Ti2N2O (space group Imm2), on the lattice of Ge2N2O
functional: PBEsol
remark: doubtful
mean nearest-neighbor separation: 1.826 Å

CoPtNi (space group Imm2), -1% biaxial strain in the (001) plane
functional: MACE-MPA-0 (machine-learned potential)
volume: 12.6 A^3/atom

ordered CdS0.8Se0.2 (space group Cm, #8), +3% biaxial strain in the (010) plane
functional: PET-OMAD-S (machine-learned potential)
volume: 26.1 A^3/atom

SnPbI6 (space group R3, #146)
functional: GW (G0W0 from PBE)
calculated E_gap: 1.39 eV

ordered InP0.25As0.75 (space group P-43m, #215), +1.6% uniaxial strain along [111], other dimensions held
functional: PBEsol
energy relative to the unstrained structure: 2.169 meV/atom
uniaxial stress (tension positive): 1.630 GPa

rhombohedral Sb (space group R-3m, #166), at 6 GPa
functional: PBE
⟨vF⟩: 6.859 10⁵ m/s

SnGe2O6 (space group C222)
functional: PBE
remark: doubtful
direction-averaged hole mass mh (harmonic mean): 3.336 m0

GeSi2 (space group Cm, #8), -2% uniaxial strain along [010]
functional: PET-OMAD-S (machine-learned potential)
volume: 20.6 A^3/atom

SbBiN2O (space group Cc, #9)
functional: PBEsol
a: 10.77 Å
cell length b: 5.784 Å
cell length c: 5.839 Å
D_calc: 7.826 g cm⁻³
mean nearest-neighbor separation: 2.111 Å
∠(a, c) of the conventional cell: 119.0 degrees

Cr3O (space group P-31c, #163), +1.2% uniaxial strain along [0001]
functional: PBEsol
density of electronic states g(E) within roughly 0.4 eV on either side of the Fermi level: 1.134 states/eV per atom
energy relative to the unstrained structure: 0.956 meV/atom

ordered Sc0.25In0.75N (space group Cm, #8), +2.4% biaxial strain in the (001) plane
functional: PBEsol
conduction-band effective mass: 0.11 m0

SnZrBa2O6 (space group Fm-3m, #225), -1.5% uniaxial strain along [111]
functional: PBE
direction-averaged hole mass mh (harmonic mean): 1.243 m0
energy relative to the unstrained structure: 2.379 meV/atom
uniaxial stress (tension positive): -3.325 GPa

cubic double perovskite NbYBa2O6
functional: PBEsol
a: 8.409 Å
D_calc: 6.171 g cm⁻³
mean nearest-neighbor separation: 2.208 Å
minimum first-shell coordination distance d_min of O: 1.988 Å
longest O bond length in the first coordination shell: 2.216 Å
experiment: a = 8.434 Å (295 K, powder XRD), density 6.11 g/cm³

BiAu2AsO8 (space group C2, #5)
functional: PBE
a: 8.468 Å
cell length b: 7.280 Å
cell length c: 6.746 Å
D_calc: 6.456 g cm⁻³
mean nearest-neighbor separation: 1.919 Å
∠(a, c) of the conventional cell: 94.61 degrees

Ba3Sr3Mn2N6 (space group P-6), +4.5% biaxial strain in the (0001) plane
functional: PBEsol
volume: 21.8 A^3/atom

CoRu5NbTa (space group Immm, #71)
functional: PBEsol
calculated E_gap: 0.00 eV

NiCoIr10Mg4B4 (space group P4/m, #83)
functional: PBEsol
density of electronic states g(E) within roughly 0.4 eV on either side of the Fermi level: 0.606 states/eV per atom
spin polarization around the Fermi energy: -13.49 %
largest on-site spin moment: 1.783 μB

B2NSb (space group C2/m)
functional: rev-vdW-DF2
density of electronic states g(E) within roughly 0.2 eV on either side of the Fermi level: 0.082 states/eV per atom

ordered PbSe0.5Te0.5 (space group R-3m, #166)
functional: PET-MAD-S 1.6 (machine-learned potential)
formation energy per atom: -0.60 eV per atom

ordered Ga0.75Al0.25N (space group Pm, #6), -3% biaxial strain in the (001) plane
functional: PBEsol
longest Ga bond length in the first coordination shell: 1.943 Å
out-of-plane strain normal to (001): 2.051 %

VLaO2S (space group P4/mmm, #123)
functional: PET-OMat-S (machine-learned potential)
volume: 15.5 A^3/atom

BiSbTe3, freestanding sheet
functional: vdW-DF-cx
lowest optical phonon frequency at Γ (imaginary shown as negative): 43.48 cm^-1

cadmium dolomite (CdMgC2O6)
functional: PBE
a: 4.846 Å
cell length c: 15.85 Å
D_calc: 3.967 g cm⁻³
mean nearest-neighbor separation: 1.485 Å
minimum first-shell coordination distance d_min of C: 1.298 Å
longest C bond length in the first coordination shell: 1.298 Å
experiment: a = 4.777, c = 15.641 Å (dolomite type)

LuTaS2 (space group P-6m2, #187)
functional: PBE
formation energy per atom: -0.97 eV per atom